Experiment gives unstrained LaCuO2 (R-3m) a volume of 18.10 Å³/atom (diffraction).
Task: estimate the r2SCAN result for 3R-LaCuO2 (+0.75% biaxial strain in the (0001) plane).
Answer: volume 18.3 Å³ per atom

Task: estimate the LDA result for trigonal V2N in P-3m1.
Answer: lowest optical phonon at the zone centre (negative if imaginary) 240.0 cm⁻¹

Experimentally, InP (F-43m) has a volume of 25.03 Å³/atom (diffraction).
Task: estimate the PBE result for zinc-blende InP.
Answer: volume 26.4 Å³ per atom

Q: What does r2SCAN give for monoclinic NaV6CuO12 in P2?
A: The largest spin moment on one atom is 1.700 μB.

When unstrained Cs2HfCl6 (Fm-3m) is measured, the optical gap is 5.6 eV (powder, photoluminescence excitation maximum of the intrinsic 375 nm emission).
Task: estimate the PBE result for cubic Cs2HfCl6 in Fm-3m (+3% biaxial strain in the (110) plane).
Answer: calculated smallest direct gap 4.209 eV

Q: What does PBEsol give for orthorhombic Cu3Ag3Sn2 in Pmm2?
A: The longest distance from Ag to its first shell of neighbours is 3.012 Å.

Q: What does PBE give for a freestanding sheet of BiSb3Se6?
A: The formation energy is -0.29 eV per atom.

Q: What does HSE06 give for WMoSTe3 in P3m1 (-2.4% biaxial strain in the (0001) plane)?
A: The calculated smallest direct gap is 1.065 eV.

Q: What does PBE give for trigonal ordered PbSe0.5Te0.5 in P3m1?
A: The volume is 41.1 Å³ per atom.

Q: What does PBE give for trigonal ZrSnSe4 in P-3m1 (+1% biaxial strain in the (0001) plane)?
A: The calculated band gap is 0.33 eV.

In the lab, TaSe2 (P63/mmc) shows a volume of 21.67 Å³/atom (diffraction).
Task: estimate the optB88-vdW result for 1T-TaSe2.
Answer: volume 22.8 Å³ per atom

When unstrained Tl3AsS3 (ellisite, R3m) is measured, a = 9.571, c = 6.989 Å (hexagonal axes, X-ray diffraction) and the density is 7.18 g/cm³ (calculated from X-ray cell).
Q: What does PBEsol give for rhombohedral Tl3AsS3 in R3m (-1% biaxial strain in the (11-20) plane)?
A: The lattice constant c is 6.905 Å, the density is 7.327 g/cm³, the mean distance to the nearest neighbour is 2.581 Å, the shortest distance from As to its first shell of neighbours is 2.266 Å, the longest distance from As to its first shell of neighbours is 2.271 Å and the strain normal to the (11-20) plane is 0.935 %.